Calculated properties

formula	symmetry	case	expt.	functional	volume [Å³/atom]
Ga2AlSbAs2	P3m1, trigonal	ε_[11-20] = -1%, uniaxial	-	DFT-PBE	26
Tl3AsS3	R3m, rhombohedral	under biaxial strain of -1% in the (11-20) plane	unstrained Tl3AsS3 (R3m): volume = 26.41 Å³/atom (diffraction)	DFT-PBEsol	25
NaBiSn2O6	P4mm, tetragonal	pressure: 3 GPa	-	DFT-PBE	14
Ti2NiAl5	P2, monoclinic	-	-	DFT-PBE	15
alpha-magnesium dichloride	-	-	volume = 21.88 Å³/atom (diffraction)	rev-vdW-DF2	22
CsCl-type PdLi	-	-	volume = 13.19 Å³/atom (diffraction)	DFT-PBEsol	13
HfGeTe4	Cmc21	-	volume = 29.03 Å³/atom (290 K, diffraction)	PBE+D3(BJ)	28
hcp osmium	-	pressure: 2 GPa	Os (P63/mmc) at ambient pressure: volume = 13.98 Å³/atom (diffraction)	DFT-PBEsol	14
Pt3Ga7	Im-3m, cubic	-	-	DFT-r2SCAN	17
HfCo5NiGe6	Cmm2, orthorhombic	pressure: 5 GPa	-	DFT-PBEsol	12
B2NSb	P-6m2, hexagonal	-	-	rev-vdW-DF2	15
FeB-type HfSi	Pnma	+1% uniaxial strain along [100]	unstrained HfSi (Pnma): volume = 16.97 Å³/atom (diffraction)	MACE-MPA-0 (machine-learned potential)	17
Hg2MgSeTe2	Imm2, orthorhombic	-	-	PET-OMat-S (machine-learned potential)	34
NiAgSn8	C222	-	-	DFT-r2SCAN	24
MgZn5S6	Cm, monoclinic	-	-	DFT-r2SCAN	20
CsRbGe2Cl6	Pm	-	-	DFT (LDA)	28